monoclinic Na2CeSbSe4 in P2/m, no. 10 by r²SCAN+rVV10 shifted to the HSE06 gap → refractive index in the long-wavelength limit 2.60, high-frequency relative permittivity 6.74, optical constant n at 589 nm 2.81, birefringence Δn at long wavelengths 0.224, Δn at 589 nm 0.330, energy at which direct absorption first reaches 1 per micrometre 2.32 eV
La3Ag2Al in P4/mmm by r²SCAN → elastic stiffness constant C11 68.6 GPa, elastic stiffness constant C12 41.5 GPa, elastic stiffness constant C13 46.0 GPa, elastic stiffness constant C33 70.6 GPa, elastic stiffness constant C44 26.4 GPa, elastic stiffness constant C66 33.0 GPa
orthorhombic BaPdPtGa5 in Imm2, no. 44 by r²SCAN → average Bader volume of Ba 25.6 Å3, average Bader volume of Pd 21.3 Å3, average Bader volume of Pt 24.5 Å3, average Bader volume of Ga 17.4 Å3
P-phase sodium niobate by r²SCAN → V/N 12 Å³ per atom; vs measured: volume 11.89 Å³/atom (diffraction)
orthorhombic KNa2TaS4 in Pmn21, no. 31 by r²SCAN+rVV10 → V/N 26 Å³ per atom
cubic YAg3Ni4O12 in Im-3, no. 204 by r²SCAN+U → silver 4d density of states at the Fermi energy per eV per silver atom 0.046, yttrium 4d density of states at the Fermi energy per eV per yttrium atom 0.013, nickel 3d density of states at the Fermi energy per eV per nickel atom 0.20, oxygen 2p density of states at the Fermi energy per eV per oxygen atom 0.16
trigonal Sr2Ag6Sn in P-3m1, no. 164 by r²SCAN → ratio of absorption cross-section to particle volume for a small sphere suspended in water at wavelengths of 400 to 700 nm 26 μm²/μm³, ratio of absorption cross-section to particle volume for a small sphere suspended in water at wavelengths of 700 to 1350 nm 4.4 μm²/μm³
tetragonal SmZn2Al2 in I4/mmm, no. 139 by r²SCAN → mean Bader charge on samarium atoms 1.47 e, mean Bader charge on zinc atoms -1.48 e, mean Bader charge on aluminum atoms 0.75 e
CaPt2Zn9 in I41/amd by r²SCAN → ratio of absorption cross-section to particle volume for a small sphere suspended in water at wavelengths of 400 to 700 nm 17 μm²/μm³, ratio of absorption cross-section to particle volume for a small sphere suspended in water at wavelengths of 700 to 1350 nm 3.5 μm²/μm³
Sc4NiRh3 in P4/mmm by r²SCAN → Sc 3d electron count per atom (filled states) 1.8, mean energy of the filled scandium 3d states measured from the Fermi level -2.59 eV, Ni 3d electron count per atom (filled states) 8.9, mean energy of the filled nickel 3d states measured from the Fermi level -2.15 eV, Rh 4d electron count per atom (filled states) 8.4, mean energy of the filled rhodium 4d states measured from the Fermi level -2.94 eV
orthorhombic Zr3SbN in Cmcm, no. 63 by r²SCAN → lightness (L*) 77, CIELAB red-green coordinate a* 0.00, b* (CIELAB color) 8, chroma in the CIE L*a*b* colour space 8
FeNi2Pt in P4/mmm by r²SCAN → elastic stiffness constant C11 321 GPa, elastic stiffness constant C12 176 GPa, elastic stiffness constant C13 170 GPa, elastic stiffness constant C33 307 GPa, elastic stiffness constant C44 141 GPa, elastic stiffness constant C66 136 GPa
tetragonal ZrNi5Al2 in I4/mmm, no. 139 by r²SCAN → real part of the relative permittivity at 633 nm 3.5, ε_2 at 633 nm 33
orthorhombic Ca7Sn2GeN2 in Cmmm, no. 65 by r²SCAN → V/N 23 Å³ per atom
tetragonal V8Sn in I4/mmm, no. 139 by r²SCAN → V/N 14 Å³ per atom
orthorhombic V3WFe2 in Cmmm, no. 65 by r²SCAN → vanadium 3d density of states at the Fermi energy per eV per vanadium atom 0.88, tungsten 5d density of states at the Fermi energy per eV per tungsten atom 0.25, iron 3d density of states at the Fermi energy per eV per iron atom 0.43
monoclinic PdAuSb4 in P21/c, no. 14 by r²SCAN → elastic stiffness constant C11 161 GPa, elastic stiffness constant C12 50.9 GPa, elastic stiffness constant C13 51.2 GPa, elastic stiffness constant C22 160 GPa, elastic stiffness constant C23 51.4 GPa, elastic stiffness constant C33 160 GPa
monoclinic K3Bi2ScSe6 in C2/m, no. 12 by HSE → theoretical smallest valence-to-conduction band separation at the same k-point 2.38 eV, theoretical E_g^SOC 1.72 eV, theoretical min. direct gap (incl. SOC) 1.82 eV
monoclinic Na2Tl2B10O17 in C2/c, no. 15 by r²SCAN → m_e*[010] 1.8 m_e, m_e* at 2° from c 3.3 m_e, electron effective mass m* along a direction tilted 2° from the reciprocal axis a* 17 m_e
monoclinic Na3Ce2YS6 in C2/m, no. 12 by HSE → theoretical bandgap 2.9 eV
monoclinic Ca3La2Rh2 in C2/m, no. 12 by r²SCAN → La 5d electron count per atom (filled states) 2.4, mean energy of the filled lanthanum 5d states measured from the Fermi level -1.89 eV, La 4f electron count per atom (filled states) 0.2, mean energy of the filled lanthanum 4f states measured from the Fermi level -2.22 eV, Rh 4d electron count per atom (filled states) 8.6, mean energy of the filled rhodium 4d states measured from the Fermi level -2.46 eV
CaPt5Si3 in Cmcm by r²SCAN → real part of the relative permittivity at 633 nm 1.4, ε_2 at 633 nm 19
rhombohedral Ba2PbCeO6 in R-3, no. 148 by r²SCAN shifted to the HSE06 gap → energy at which direct absorption first reaches 1 per micrometre 3.84 eV, theoretical onset energy in excess of the band gap E_g 0.16 eV, energy at which direct absorption first reaches 10 per micrometre 4.19 eV, α_dir(589 nm) 0.00 per μm, theoretical maximum power conversion efficiency of a 0.5 μm thick solar cell from direct absorption 0.2 %
MgZnAl4 in Cmc21 by r²SCAN → elastic stiffness constant C11 110 GPa, elastic stiffness constant C12 59.5 GPa, elastic stiffness constant C13 65.5 GPa, elastic stiffness constant C22 105 GPa, elastic stiffness constant C23 60.5 GPa, elastic stiffness constant C33 108 GPa
cubic CoNiCuSi in F-43m, no. 216 by r²SCAN → lightness (L*) 78, CIELAB red-green coordinate a* 0.00, b* (CIELAB color) 9, chroma in the CIE L*a*b* colour space 9
monoclinic Ca4Au2Bi5 in P2/m, no. 10 by r²SCAN+rVV10 → calcium 3d density of states at the Fermi energy per eV per calcium atom 0.23, gold 5d density of states at the Fermi energy per eV per gold atom 0.044, bismuth 6s density of states at the Fermi energy per eV per bismuth atom 0.027, bismuth 6p density of states at the Fermi energy per eV per bismuth atom 0.47
ScPd6Sb in P4/mmm by r²SCAN → V/N 16 Å³ per atom
trigonal BaPdSeO6 in P312, no. 149 by r²SCAN → principal component of the electric field gradient at the barium site -20.3 ×10²¹ V/m², Ba-site field-gradient asymmetry parameter 0.00, size of the Ba NMR quadrupolar coupling C_Q 116 MHz, max. NQR freq. (Ba) 57.8 MHz, principal component of the electric field gradient at the selenium site 2.62 ×10²¹ V/m², Se-site field-gradient asymmetry parameter 0.00
tetragonal AgCu3Cl4 in I-42m, no. 121 by r²SCAN → average electron effective mass 0.29 m_e
orthorhombic Ba2MgSb2 in Cmc21, no. 36, 121Sb Mössbauer parameters by r²SCAN+rVV10 → site-averaged isomer shift δ_IS (rel. to InSb) 1.18 mm/s
hexagonal YFe3Si2 in P6/mmm, no. 191 by r²SCAN → lightness (L*) 77, CIELAB red-green coordinate a* 7, b* (CIELAB color) 2, chroma in the CIE L*a*b* colour space 7
hexagonal CaYGa in P63/mmc, no. 194 by r²SCAN → V/N 26 Å³ per atom